First-principles data

Task: estimate the DFT (PBEsol) result for TiW4C5 [P63/mmc, hexagonal] (compare: mixture).
Answer: Eg (PBEsol) 0.00 eV

Q: What does DFT (PBEsol) give for BiSI [P-3m1, trigonal] (compare: structure)?
A: The Eg (PBEsol) is 1.41 eV.
In the lab, BiSI (Pnma) shows a band gap of 1.5 eV (powder, room-temperature diffuse reflectance).

Task: estimate the DFT (PBEsol) result for Sn16OTe15 [Im-3m, cubic] (compare: mixture).
Answer: Eg (PBEsol) 0.00 eV